When rhombohedral CdZn3O4 [#166] is calculated with AK13, the electron band mass is 0.22 mₑ.
We ran PBEsol+D3(BJ) on tetragonal bismuth oxyselenide [#139] (under uniaxial strain of +1.5% in the [100] direction) (remark: doubtful: the gap is so narrow that the bands may be inverted) and found that its electron band mass is 0.16 mₑ. In experiments on unstrained Bi2O2Se (I4/mmm), the electron mass is 0.13 m_e (in the basal plane, Shubnikov-de Haas oscillations).
We ran LMBJ on tetragonal silicon carbide [#82] and found that its electron band mass is 0.33 mₑ. Experiment gives SiC (phase not stated) an electron mass of 0.6 m_e.
When tetragonal MgAl2GeN4 [#121] is calculated with GGA-PBEsol, the electron band mass is 0.34 mₑ.
We ran HISS on tetragonal CdHgSi2P4 [#82] (same cell size and shape as MgHgSi2P4) and found that its electron band mass is 0.38 mₑ.
We ran mTASK on Cs2InH5 [P4/mmm] (remark: doubtful: the differences between the cells may be largely numerical noise or rounding) and found that its electron band mass is 0.58 mₑ.
We ran r2SCAN+D3(BJ) on In2H2FBr3 [P3m1] (remark: doubtful) and found that its electron band mass is 0.79 mₑ.
We ran r²SCAN on GeO2 [I4/m] and found that its electron band mass is 0.34 mₑ.
We ran r²SCAN on triclinic Au5YS4 [#2] and found that its electron band mass is 0.45 mₑ.
When cubic calcium fluoride [#225] (+3% biaxial strain parallel to (110)) is calculated with r²SCAN, the electron band mass is 0.56 mₑ.
We ran TASK on tetragonal CaAgTeF [#129] (under uniaxial strain of +0.5% in the [001] direction) and found that its electron band mass is 0.37 mₑ.
When monoclinic Sn4H8N2S2 [#15] is calculated with r²SCAN, the electron band mass is 0.68 mₑ.
When trigonal BeCdHgS3 [#156] is calculated with mTASK, the electron band mass is 0.23 mₑ.
We ran r²SCAN on tetragonal MgCoC4N4Se4 [#82] and found that its electron band mass is 1.89 mₑ.
We ran SCAN on cubic K3SbO4 [#218] (-4.5% (001) biaxial strain, out-of-plane dimension fixed) and found that its electron band mass is 0.49 mₑ.
We ran MGGAC on monoclinic Mg2CdSn3O6 [#8] (+6.75% [100]/[010] shear strain) and found that its electron band mass is 0.30 mₑ.
When cubic carbon diselenide [#205] (at a pressure of 2 GPa) is calculated with HSE, the electron band mass is 1.33 mₑ.
We ran rVV10 on rhombohedral Hf3Fe4Sn [#166] (remark: doubtful: the gap is so narrow that the bands may be inverted) and found that its electron band mass is 0.21 mₑ.
We ran r2SCAN+rVV10 on orthorhombic PbHg4S3Se2 [#44] and found that its electron band mass is 0.11 mₑ.
When tetragonal Hf2ZrTiO8 [#111] is calculated with GGA-PBEsol (remark: doubtful), the electron band mass is 1.92 mₑ.
We ran GGA-PBEsol on rhombohedral Mg2Hg2ZnTe5 [#160] (ordering with R3m symmetry, 12% of pairs unlike) and found that its electron band mass is 0.06 mₑ.
We ran GGA-PBEsol on hexagonal AuRhO2 [#194] (remark: doubtful: the gap is so narrow that the bands may be inverted) and found that its electron band mass is 0.50 mₑ.
When triclinic C7H5NO5 [#2] (-1.6% biaxial strain parallel to (100)) is calculated with r2SCAN+rVV10 (remark: doubtful), the electron band mass is 3.23 mₑ.
When orthorhombic disilicon dinitride oxide [#36] (+3.6% [100]/[010] shear strain) is calculated with HSE, the electron band mass is 0.46 mₑ.